DFT results

[HISS] Ca3Ga2O6 (space group I4/mmm): HISS-predicted energy gap = 4.23 eV, offset of the lowest direct gap above the band gap calculated with HISS = 0.86 eV
[evGW0] barium zincate (space group P3_121, No. 152): calculated energy band gap = 4.73 eV
[B3LYP] Cu8Zn16GaAl7S32 (space group I-42m, No. 121): heat of formation = -1.04 eV atom⁻¹
[DFT-r2SCAN] Mg3Nb2O8 (310) (space group C2/c, No. 15): γ_surf = 1.02 J/m2
[r2SCAN, against HSE06's band edges] calcium oxide, Se_i defect: donor ionization energy ΔE_D from the conduction band edge = 3.89 eV, acceptor ionization energy = 3.81 eV, deepest defect energy level (above the VBM or below the CBM, whichever is closer) = 1.50 eV
[r2SCAN+rVV10] AgMg2InSe4 (space group Pmn2_1, No. 31), neutral Vac_Ag defect, at the Ag-rich extreme: formation energy = 1.41 eV
[DFT-r2SCAN] Rh3PtH (space group Pm-3m): calculated density = 14.18 g cm⁻³, formation energy with respect to competing phases = 53 meV/atom, E_coh per atom = 4.82 eV atom⁻¹, DOS at the Fermi level = 1.35 per eV per atom
[DFT-r2SCAN] LuSnO (102) (space group P4/nmm, No. 129): γ_surf = 0.91 J/m2
[DFT-HSE06] hexagonal bismuth phosphate (space group P3_121, No. 152): calculated energy band gap = 5.78 eV; vs measured: BiPO4 (phase not stated): band gap 4.2 eV (approximate value)
[DFT-r2SCAN] Zn18W17MoN36 (space group P-6m2, No. 187): shear elastic modulus = 126 GPa, Young's modulus (Y) = 329 GPa
[DFT-r2SCAN] Mn5Ir (100) (space group Cmmm, No. 65): γ_surf = 1.96 J/m2
[DFT-HSE06] thorium oxyselenide (space group P4/nmm, No. 129): calculated smallest direct gap = 1.55 eV; vs measured: band gap 1.65 eV (single crystal, single-crystal optical absorption)
[r2SCAN+U] AgCoPO4 (space group P-1, No. 2), neutral Vac_O defect, at the O-rich extreme: formation energy = 4.24 eV
[DFT-r2SCAN] La2Ir3Sn5 (010) (space group Ibam, No. 72) (remark: on (010), with the saddle 0.31 eV below the gas): dissociative adsorption barrier of gas-phase H2O (r2SCAN) = 0.00 eV
[DFT-r2SCAN] HfTi3N4 (space group Pm-3m, No. 221), C_i defect (remark: with one N atom pushed out of its site): interstitial carbon binding energy = -4.07 eV, relaxation volume of one C interstitial = 10.6 Å³
[DFT-r2SCAN] Dy5Zn3 (space group P4/mmm, No. 123): calculated density = 8.46 g cm⁻³, formation energy with respect to competing phases = 28 meV/atom, DOS at the Fermi level = 1.00 per eV per atom
[DFT-r2SCAN] Ba2CdP2 (150) (space group Cmc2_1, No. 36): γ_surf = 0.63 J/m2
[DFT-r2SCAN] Ba2MnRuO6 (11-2) (space group C2/m, No. 12): γ_surf = 0.95 J/m2
[DFT-r2SCAN] GaBF4 (110) (space group I-42m, No. 121): IP = 7.91 eV
[DFT-r2SCAN] La27WPt17 (space group P1, No. 1): net magnetic moment μ = 0.00 μ_B/atom
[r2SCANh] Sr5Au2O8 (space group I4/mmm, No. 139): calculated smallest direct gap = 2.65 eV, calculated SOC-corrected band gap = 2.62 eV, calculated density = 7.11 g cm⁻³, formation energy with respect to competing phases = -34 meV/atom
[DFT-r2SCAN] L-antimony(III) oxyfluoride: calculated energy band gap = 3.62 eV
[r2SCAN (on a learned potential's structures, which DFT didn't relax again where its forces were small, with any size correction from that potential's own relaxations)] lanthanum hafnate (space group P2_1, No. 4), ion: Cu, by: interstitial, directions: 1: migration energy E_m of Cu_i along the easiest route = 0.476 eV
[DFT-HSE06] BaAg2S2 (space group P-3m1, No. 164): calculated energy band gap = 1.96 eV
[DFT-HSE06] vanadyl selenite (space group P2_1/c, No. 14): mean atomic volume = 13.5 Å3/atom
[r2SCAN+rVV10] MnGa2 (space group P4/mmm): heat of formation = -0.17 eV atom⁻¹
[r2SCAN+DMFT at 600 K with a fixed double counting, paramagnetic] FeCoP (space group Pnma, No. 62), double counting: fixed, kelvin: 600: DMFT spectral gap in the paramagnetic state = 0.0 eV
[B3LYP] Zn16O15N (space group Cm, No. 8): calculated energy band gap = 1.86 eV
[DFT-r2SCAN] Ni2ZnSi2 (10-10) (space group P-3m1, No. 164), NM calculation: workfunction = 4.56 eV
[DFT-r2SCAN] Lu2MoO6 (space group C2/c), (221) surface: γ_surf = 0.95 J/m2
[DFT-r2SCAN] Ti8ON3 (space group C2/m, No. 12), Zn_i defect (remark: with the framework broken): interstitial zinc binding energy = -2.51 eV
[PET-MAD, on structures that it relaxed and DFT didn't] Fe2Co2Al (01-15) (space group R-3m, No. 166) (remark: on (01−15), next to Fe): ΔE‡(H2O* dissociation, MLIP//MLIP) = 0.42 eV, E_TS for H2O dissociation (relaxed and evaluated with an ML potential) = -0.27 eV